DFT results

Task: estimate the rev-vdW-DF2 result for the indium aluminum oxide InAlO$_{3}$ in R3c.
Answer: computed smallest direct gap 2.512 eV

Task: estimate the BLYP result for B20 RuGe (remark: doubtful: the gap is so narrow that the bands may be crossed or inverted).
Answer: computed smallest direct gap 0.242 eV
When it is measured, the band gap is 0.15 eV (B20 cubic, ceramic, electrical resistivity).

Q: What does PBEsol give for the (11-20) facet of Sn$_{2}$GeSi in P3m1 (6.4 Å film, hydrogen-capped)?
A: The computed smallest direct gap is 1.688 eV.

Task: estimate the HSE06@PBE result for the (001) facet of c-sodium thioantimonate (17.8 Å film).
Answer: computed smallest direct gap 3.098 eV

Task: estimate the HSE06 result for the (110) facet of B2 rubidium iodide (15.4 Å film).
Answer: computed smallest direct gap 4.202 eV
When bulk RbI (rocksalt, Fm-3m) is measured, the band gap is 6.1 eV.

Q: What does HSE06@PBE give for the (010) facet of SrCl$_{2}$ (strontium chloride) in Pnnm (6.6 Å film)?
A: The computed smallest direct gap is 6.484 eV.
Measurements on bulk SrCl2 (Fm-3m) find a band gap of 7.5 eV (Cl K and L2).

Q: What does LDA give for a sheet of Ga2TeSe in Cm (1 layer)?
A: The computed smallest direct gap is 1.661 eV.
Experiment gives GaTe0.5Se0.5 (alloy, monoclinic, C2/m) a band gap of 1.8 eV (nanostructure, photoluminescence).

Task: estimate the HSE06@PBE result for CuPt-ordered AlGaAs$_{2}$.
Answer: computed smallest direct gap 1.341 eV

Task: estimate the PBE result for SnGe$_{2}$N$_{4}$ in P2$_{1}$/m.
Answer: computed smallest direct gap 0.907 eV

Task: estimate the HSE06@PBE result for the (010) facet of Sn$_{3}$SiGe$_{2}$C$_{6}$ in Cm (15.3 Å film).
Answer: computed smallest direct gap 1.365 eV

Task: estimate the PBE0@PBE result for the (11-20) facet of gallium aluminum nitride GaAl$_{3}$N$_{4}$ in P3m1 (6.3 Å film).
Answer: computed smallest direct gap 4.494 eV
Measurements on Al0.75Ga0.25N (alloy, wurtzite, P63mc) find a band gap of 5.25 eV (film, 300 K, deep-UV photoluminescence).

Task: estimate the PBE0@PBE result for a sheet of Hf2ZrS6 in C2/m (2 layers).
Answer: computed smallest direct gap 2.868 eV

Q: What does PBE0@PBE give for the (010) facet of Hf$_{3}$SiO$_{8}$ in Cmmm (9.9 Å film)?
A: The computed smallest direct gap is 4.776 eV.

Q: What does LAK give for Pb$_{2}$SeTe in R-3m?
A: The computed smallest direct gap is 1.052 eV.
As measured, PbSe0.5Te0.5 (alloy, Fm-3m) has a band gap of 0.3 eV (300 K, optical gap).

Q: What does WC give for the (11-20) surface of KBiS2 in R-3m (4.2 Å film)?
A: The computed smallest direct gap is 2.315 eV.
As measured, bulk KBiS2 (alloy, Fm-3m) has a band gap of 1.23 eV (diffuse reflectance).

Q: What does HSE06@PBE give for ferroelectric lithium tantalate?
A: The computed smallest direct gap is 5.602 eV.
Experiment gives it a smallest direct gap of 4.9 eV (298 K).

Q: What does LDA give for a two-dimensional crystal of HfPt$_{2}$SSe$_{5}$ in Cm (1 layer)?
A: The computed smallest direct gap is 0.945 eV.

Task: estimate the HSE06 result for the (001) facet of TlI (thallium iodide) in Fm-3m (3.6 Å film).
Answer: computed smallest direct gap 3.521 eV
In experiments on bulk TlI (Cmcm), the band gap is 2.8 eV.

Task: estimate the revPBE result for the (11-20) facet of tin silicide SnSi$_{5}$ in P3m1 (4.0 Å film, hydrogen-capped).
Answer: computed smallest direct gap 2.156 eV

Task: estimate the HSE06@PBE result for a two-dimensional crystal of tungsten molybdenum sulfide W$_{2}$MoS$_{6}$ in Cm (1 layer).
Answer: computed smallest direct gap 2.450 eV

Q: What does HSE06 give for the (110) surface of rock-salt ScN in Fm-3m (16.0 Å film)?
A: The computed smallest direct gap is 1.461 eV.
As measured, bulk ScN (rock-salt, Fm-3m) has a smallest direct gap of 2.1 eV.

Task: estimate the HSE06 result for orthorhombic-I hafnium oxide in Pbca.
Answer: computed smallest direct gap 5.639 eV
In experiments on HfO2 (monoclinic, P21/c), the smallest direct gap is 5.61 eV (powder, 300 K, diffuse reflectance).

Q: What does PBEsol give for wurtzite tin carbide?
A: The computed smallest direct gap is 0.985 eV.

Task: estimate the PBE0@PBE result for the (11-20) facet of wurtzite gallium arsenide in P6$_{3}$mc (6.1 Å film).
Answer: computed smallest direct gap 2.735 eV
In the lab, bulk GaAs (zincblende, F-43m) shows a band gap of 1.4 eV.

Q: What does HSE06@PBE give for the (110) facet of Rb$_{4}$HCl$_{3}$ in P4/mmm (9.7 Å film)?
A: The computed smallest direct gap is 4.032 eV.

Task: estimate the HSE06@PBE result for the (11-20) facet of lanthanum silver fluoride LaAgF$_{4}$ in R-3m (6.2 Å film).
Answer: computed smallest direct gap 4.787 eV

Q: What does GLLB-SC give for the (11-20) facet of Cd$_{2}$SeTe in P3m1 (6.7 Å film)?
A: The computed smallest direct gap is 3.075 eV.

Q: What does LDA give for the (110) facet of SnSeS in Imma (10.8 Å film)?
A: The computed smallest direct gap is 0.420 eV.

Task: estimate the PBE result for the (11-20) facet of Ga$_{2}$AlAs$_{2}$Sb in P3m1 (10.4 Å film).
Answer: computed smallest direct gap 0.909 eV

Task: estimate the HSE06@PBE result for a sheet of alpha-GeSe in Pnma (4 layers).
Answer: computed smallest direct gap 1.502 eV
As measured, GeSe (Pnma) has a smallest direct gap of 1.52 eV (nanostructure, 4 layers, diffuse reflectance).

Task: estimate the r2SCAN result for the (100) facet of rutile germanium dioxide (4.5 Å film).
Answer: computed smallest direct gap 3.129 eV
In experiments on bulk GeO2 (rutile, P42/mnm), the optical gap is 5.35 eV (direct-allowed transition).

Task: estimate the HSE06 result for the lithium beryllium arsenide LiBeAs in P4/nmm.
Answer: computed smallest direct gap 1.968 eV